r2SCAN+D3(BJ) gives SbTeSe4 (C2/c, #15) a lattice constant a of 13.43 Å, a lattice constant b of 7.773 Å, a lattice constant c of 12.56 Å, a density of 5.824 g/cm³, a mean distance to the nearest neighbour of 2.791 Å and a β of the conventional cell of 100.4 °.
r2SCAN meta-GGA gives Ga2Ru3B2 (Cmmm, #65) (+1.2% [001] uniaxial strain) a lattice constant a of 3.032 Å, a lattice constant b of 17.77 Å, a lattice constant c of 2.950 Å, a density of 9.702 g/cm³, a mean distance to the nearest neighbour of 2.252 Å and a shortest distance from Ru to its first shell of neighbours of 2.274 Å.
r2SCAN meta-GGA predicts that MoCs2I3Br3 (P-3m1, #164) (biaxial ε∥ = +2%, (0001) plane) has a lattice constant a of 8.071 Å, a lattice constant c of 12.99 Å, a density of 4.452 g/cm³, a mean distance to the nearest neighbour of 2.951 Å, a shortest distance from I to its first shell of neighbours of 2.777 Å and a longest distance from I to its first shell of neighbours of 2.777 Å.
GGA-PBEsol gives V2Lu (P6/mmm, #191) a lattice constant a of 4.493 Å, a lattice constant c of 2.944 Å, a density of 8.933 g/cm³ and a mean distance to the nearest neighbour of 2.711 Å.
r2SCAN+D3(BJ) predicts that PtNbHfS6 (P3m1, #156) (biaxial ε∥ = -1.5%, (0001) plane) has a lattice constant a of 3.461 Å, a lattice constant c of 17.14 Å, a density of 6.154 g/cm³, a mean distance to the nearest neighbour of 2.453 Å, a shortest distance from Nb to its first shell of neighbours of 2.489 Å and a longest distance from Nb to its first shell of neighbours of 2.490 Å.
r2SCAN meta-GGA gives GaSc4YN6 (P2/m, #10) a lattice constant a of 5.565 Å, a lattice constant b of 3.209 Å, a lattice constant c of 7.892 Å, a density of 4.979 g/cm³, a mean distance to the nearest neighbour of 2.236 Å and a β of the conventional cell of 90.93 °.
GGA-PBEsol gives Ni3Pt5 (P4/mmm, #123) (without spin polarization) a lattice constant a of 2.713 Å, a lattice constant c of 14.46 Å, a density of 17.97 g/cm³ and a mean distance to the nearest neighbour of 2.584 Å.
PBE+U gives Re3Eu2B6 (C2/c, #15) a lattice constant a of 6.806 Å, a lattice constant b of 10.62 Å, a lattice constant c of 7.606 Å and a β of the conventional cell of 90.20 °.
rev-vdW-DF2 gives MnAsS4 (C2/m, #12) (all spins aligned parallel) a lattice constant a of 11.38 Å, a lattice constant b of 3.389 Å, a lattice constant c of 5.959 Å, a density of 3.789 g/cm³ and a mean distance to the nearest neighbour of 2.328 Å.
HSE06 hybrid DFT predicts that InGaS3 (P61) (-1% biaxial strain in the (0001) plane) has a lattice constant a of 6.723 Å, a lattice constant c of 18.20 Å, a density of 3.925 g/cm³, a mean distance to the nearest neighbour of 2.307 Å, a shortest distance from In to its first shell of neighbours of 2.482 Å and a longest distance from In to its first shell of neighbours of 2.701 Å. Experiment gives unstrained InGaS3 (P61) a = 6.631, c = 17.929 Å (single crystal, 100 K, single-crystal X-ray diffraction).
r2SCAN meta-GGA gives TiMoSi6C8 (R3m) a lattice constant a of 3.109 Å, a lattice constant c of 63.00 Å, a density of 3.857 g/cm³, a mean distance to the nearest neighbour of 1.906 Å, a shortest distance from Ti to its first shell of neighbours of 1.980 Å and a longest distance from Ti to its first shell of neighbours of 2.110 Å.
r2SCAN meta-GGA gives Ti8Co7Ir (I4/mmm) a lattice constant a of 8.496 Å, a lattice constant c of 6.020 Å, a density of 7.549 g/cm³, a mean distance to the nearest neighbour of 2.582 Å, a shortest distance from Ti to its first shell of neighbours of 2.570 Å and a longest distance from Ti to its first shell of neighbours of 3.053 Å.
HSE06 hybrid DFT gives alpha-rhombohedral B (biaxial ε∥ = +2.4%, (11-20) plane) a lattice constant a of 4.958 Å, a lattice constant c of 12.80 Å, a density of 2.409 g/cm³, a mean distance to the nearest neighbour of 1.735 Å, a shortest distance from B to its first shell of neighbours of 1.698 Å and a longest distance from B to its first shell of neighbours of 2.061 Å. In experiments on unstrained B (amorphous), the density is 2.3 g/cm³ (298 to 300 K). In experiments on unstrained B (α-rhombohedral, R-3m), a = 4.908, c = 12.567 Å (hexagonal axes).
r2SCAN meta-GGA gives Sn2In7 (P-31m, #162) a lattice constant a of 5.884 Å, a lattice constant c of 7.989 Å, a density of 7.217 g/cm³ and a mean distance to the nearest neighbour of 3.298 Å.
r2SCAN meta-GGA gives AuMo2 (I4/mmm, #139) a lattice constant a of 2.679 Å, a lattice constant c of 13.48 Å, a density of 13.35 g/cm³, a mean distance to the nearest neighbour of 2.679 Å, a shortest distance from Au to its first shell of neighbours of 2.679 Å and a longest distance from Au to its first shell of neighbours of 2.936 Å.
r2SCAN meta-GGA gives HfNi4S4 (I-42m) a lattice constant a of 5.329 Å, a lattice constant c of 10.41 Å, a density of 6.081 g/cm³ and a mean distance to the nearest neighbour of 2.221 Å.
r2SCAN meta-GGA gives pyrite-type PtO2 (biaxial ε∥ = -1.2%, (111) plane) a lattice constant a of 4.907 Å, a density of 12.77 g/cm³, a mean distance to the nearest neighbour of 2.000 Å, a shortest distance from O to its first shell of neighbours of 1.993 Å, a longest distance from O to its first shell of neighbours of 2.017 Å and a strain normal to the (111) plane of 0.823 %. As measured, unstrained PtO2 (phase not stated) has a density of 10200 kg/m³, or 10.2 g/cm³ (298 K).
HSE06+D3 gives SO3 (Ama2, #40) a lattice constant a of 4.732 Å, a lattice constant b of 9.308 Å, a lattice constant c of 4.834 Å, a density of 2.497 g/cm³ and a mean distance to the nearest neighbour of 1.444 Å. In experiments on SO3 (phase not stated), the density is 2.285 g/cm³ (195 K).
PBE+U gives Fe5TiLi6O12 (C2, #5) a lattice constant a of 5.120 Å, a lattice constant b of 9.122 Å, a lattice constant c of 10.04 Å and a β of the conventional cell of 90.40 °.
r2SCAN meta-GGA predicts that L12 TiPd3 (Pm-3m) (-2% biaxial strain in the (111) plane) has a lattice constant a of 3.864 Å, a density of 10.57 g/cm³, a mean distance to the nearest neighbour of 2.701 Å, a shortest distance from Ti to its first shell of neighbours of 2.701 Å, a longest distance from Ti to its first shell of neighbours of 2.764 Å and a strain normal to the (111) plane of 1.381 %. Experimentally, unstrained TiPd3 (Pm-3m) has a = 3.82 Å (diffraction).
GGA-PBEsol gives Ni4Rh (I4/mmm, #139) a lattice constant a of 2.533 Å, a lattice constant c of 17.36 Å, a density of 10.07 g/cm³, a mean distance to the nearest neighbour of 2.463 Å, a shortest distance from Ni to its first shell of neighbours of 2.437 Å and a longest distance from Ni to its first shell of neighbours of 2.565 Å.
r2SCAN meta-GGA predicts that cubic perovskite FeSrO3 (Pm-3m, #221) has a lattice constant a of 3.830 Å, a density of 5.659 g/cm³ and a mean distance to the nearest neighbour of 2.074 Å. In experiments on it, a = 3.85 Å and the density is 5.488 g/cm³ (perovskite, from unit-cell volume).
r2SCAN meta-GGA predicts that PdNiPt2Zr4 (Pm, #6) has a lattice constant a of 5.393 Å, a lattice constant b of 4.305 Å, a lattice constant c of 6.378 Å, a density of 10.32 g/cm³, a mean distance to the nearest neighbour of 2.739 Å and a β of the conventional cell of 90.04 °.
r2SCAN meta-GGA predicts that γ-Y2Si2O7 has a lattice constant a of 4.704 Å, a lattice constant b of 10.85 Å, a lattice constant c of 5.594 Å, a density of 4.047 g/cm³, a mean distance to the nearest neighbour of 1.742 Å and a β of the conventional cell of 96.08 °. As measured, it has a density of 4.04 g/cm³ (γ, theoretical density).